First-principles data

compound & space group & system & functional & result & measured \\
\hline
SnBiVO5 & P-1 & - & PBE+U & a-axis length 5.703 Å; cell parameter along the b axis 6.973 Å; cell parameter along the c axis 7.481 Å & - \\
Cr3Fe2Ba5O14 & Cm & - & PBE+U & a-axis length 10.05 Å; cell parameter along the b axis 5.809 Å; cell parameter along the c axis 12.05 Å; lattice angle β of the conventional cell 91.20 degrees & - \\
ordered Ta0.5Nb0.5Al3 & C2/m & under biaxial strain of +3.6% in the (001) plane & PBEsol & a-axis length 9.691 Å; cell parameter along the b axis 11.89 Å; cell parameter along the c axis 7.562 Å; mass density 5.498 g/cm^3; nearest-neighbor distance averaged over all atoms 2.733 Å; shortest center-to-vertex distance in the Al coordination polyhedron 2.727 Å & - \\
SnHfSi2O8 & I-4m2 & under uniaxial strain of -1% in the [001] direction & PBEsol & a-axis length 6.583 Å; cell parameter along the c axis 5.965 Å; mass density 6.184 g/cm^3; nearest-neighbor distance averaged over all atoms 1.719 Å; shortest center-to-vertex distance in the Sn coordination polyhedron 2.113 Å; maximum first-shell Sn–neighbour separation r_max 2.252 Å & - \\
In6Se7 & P21/m & +1% uniaxial strain along [100] & r2SCAN & a-axis length 9.620 Å; cell parameter along the b axis 4.086 Å; cell parameter along the c axis 17.85 Å; mass density 5.987 g/cm^3; nearest-neighbor distance averaged over all atoms 2.727 Å; shortest center-to-vertex distance in the Se coordination polyhedron 2.656 Å & In6Se7 (P21/m): a = 9.433 Å (on the paper's own axes) \\
ZnPtCa2 & Amm2 & - & PBE & a-axis length 4.351 Å; cell parameter along the b axis 4.228 Å; cell parameter along the c axis 10.81 Å; mass density 5.690 g/cm^3; nearest-neighbor distance averaged over all atoms 2.823 Å; shortest center-to-vertex distance in the Zn coordination polyhedron 2.575 Å & - \\
51R-SiC & R3m & -0.75% uniaxial strain along [0001] & r2SCAN & a-axis length 3.080 Å; cell parameter along the c axis 127.5 Å; mass density 3.242 g/cm^3; nearest-neighbor distance averaged over all atoms 1.880 Å; shortest center-to-vertex distance in the C coordination polyhedron 1.877 Å; maximum first-shell C–neighbour separation r_max 1.885 Å & unstrained SiC (51R, R3m): a = 3.08, c = 129 Å, density 3.218 g/cm³ (300 K) \\
Co3ZnN & Pm-3m & no spin & PBE & a-axis length 3.718 Å; mass density 8.280 g/cm^3; nearest-neighbor distance averaged over all atoms 2.013 Å & Co3ZnN (Pm-3m): a = 3.764 Å \\
CrSO4 & Pnma & - & PBE+U & a-axis length 8.646 Å; cell parameter along the b axis 7.107 Å; cell parameter along the c axis 5.068 Å & - \\
TlFeHo & Pnma & - & PBE & a-axis length 7.194 Å; cell parameter along the b axis 4.257 Å; cell parameter along the c axis 8.449 Å & - \\
Mn4Ca5CO13 & Pm & - & PBE+U & a-axis length 8.682 Å; cell parameter along the b axis 3.683 Å; cell parameter along the c axis 8.845 Å; lattice angle β of the conventional cell 91.90 degrees & - \\
ordered Si0.125Ge0.875 & Cm & under an applied pressure of 2 GPa & r2SCAN & a-axis length 14.70 Å; cell parameter along the b axis 3.938 Å; cell parameter along the c axis 6.820 Å; mass density 5.096 g/cm^3; nearest-neighbor distance averaged over all atoms 2.407 Å; shortest center-to-vertex distance in the Ge coordination polyhedron 2.387 Å & - \\